Simulation summary

When Cu2AlBS4 (Aem2) is calculated with revTPSS, the median ħω of optical transitions is 5.607 eV.
When MgCuP (P4/nmm) is calculated with DFT (PBEsol), the cell volume per atom is 14.8 Å^3/atom.
When C₅H₁₃Cl₃N₂Zn (P2₁) is calculated with rVV10, the formation enthalpy is -0.43 eV atom⁻¹.
When Na₂LaInSe₄ (P2/m) is calculated with DFT (PBEsol), the transverse sound velocity v_t of the polycrystalline aggregate is 2.065 km/s and the Debye temperature derived from elastic moduli is 231.3 K.
We ran BLYP+D3 on ordered SrSe₀.₂₅Te₀.₇₅ (Cmmm) (remark: doubtful) and found that its m_e* is 0.33 m₀.
When unstrained CBr2Se4 (Pna21) is measured, the volume is 26.82 Å³/atom (diffraction). When CBr₂Se₄ (Pna2₁) ([010] axis strained uniaxially by -0.75%) is calculated with rVV10 (remark: doubtful: it relaxed to a cell whose proportions differ from the given one's by over 8%), the cell volume per atom is 26.9 Å^3/atom.
We ran WC on Ba₂AuNiSb₂ (P6̄m2) and found that its theoretical bandgap energy is 0.00 eV.
We ran LAK on Al3GaP4S12Se4 (P1) and found that its median ħω of optical transitions is 6.717 eV.
When Mg₆GeO₈ (Fm3̄m) (biaxially strained by +0.8% in the (001) plane) is calculated with MACE-MPA-0 (machine-learned potential), the cell volume per atom is 10.3 Å^3/atom.
We ran PET-OMat-S (machine-learned potential) on Au₂Sn (Fm3̄m) and found that its shear modulus (VRH average) is 7.20 GPa, its VRH Young's modulus is 20.88 GPa, its elastic constant C11 is 77.62 GPa, its elastic constant C12 is 63.98 GPa, its elastic constant C44 is 7.47 GPa and its Voigt-Reuss-Hill Poisson ratio ν_VRH is 0.449.
When Ti₂CoZn (P4/mmm) is calculated with PBEsol+DMFT, the maximum long-time d-shell magnetic moment in the paramagnetic phase is 0.448 Bohr magnetons, the maximum instantaneous local moment of a d shell is 1.683 Bohr magnetons and the QP mass enhancement is 1.506.
We ran GW (G0W0 from r²SCAN) on C₄H₁₀F₄GeS₂ (P2₁/c) (4.5 GPa) and found that its theoretical lowest direct band-gap energy E_dir is 7.554 eV.
As measured, unstrained SrTaNO2 (tetragonal perovskite, I4/mcm) has a band gap of 2.1 eV (powder, diffuse reflectance). We ran DFT (PBEsol) on SrTaNO₂ (Pmc2₁) ([010] axis strained uniaxially by +1%) and found that its theoretical bandgap energy is 0.99 eV.
When Hf3PtSe8 (P1) (P1 order) is calculated with rev-vdW-DF2 (remark: doubtful: the gap is so narrow that the bands may be inverted), the m_e* is 0.62 m₀.
When WSBr₄ (P1̄) is calculated with r²SCAN+D3(BJ) (remark: doubtful), the directionally averaged hole effective mass (harmonic mean) is 1.933 m₀.
When InGa₂BN₄ (P4̄m2) is calculated with N12-SX, the theoretical bandgap energy is 2.51 eV.
We ran DFT (r2SCAN) on Hf₈Mo (I4/mmm) (remark: without LO-TO splitting) and found that its top zone-centre optical mode is 183 cm^-1.
When cubic perovskite LaCuO₃ is calculated with MS-PBEl, the formation enthalpy is -1.96 eV atom⁻¹.
We ran PET-MAD-S 1.6 (machine-learned potential) on SnHgSe₂ (I4̄2d) and found that its formation enthalpy is -0.16 eV atom⁻¹.
We ran DFT (PBEsol) on PdRuF₆ (R3̄) and found that its mean density of states in a window of roughly ±0.4 eV centred on E_F is 0.655 states/eV per atom and its highest spin magnetic moment among all atomic sites is 1.075 Bohr magnetons.
We ran PET-MAD-S 1.6 (machine-learned potential) on Ga6AlN6Sb (R3m) and found that its lowest ω_opt(Γ) (< 0 if imaginary) is 32.48 cm^-1.
When Hg₂Zn₃Se₃Te₂ (Cm) is calculated with DFT (r2SCAN), the directionally averaged hole effective mass (harmonic mean) is 0.134 m₀.
We ran r²SCAN+rVV10 on Ti₂Nb₃Cu₅ (P4/mmm) and found that its theoretical bandgap energy is 0.00 eV.
When PdAuSn₆ (R3̄) is calculated with DFT-LDA, the mean density of states in a window of roughly ±0.2 eV centred on E_F is 0.441 states/eV per atom.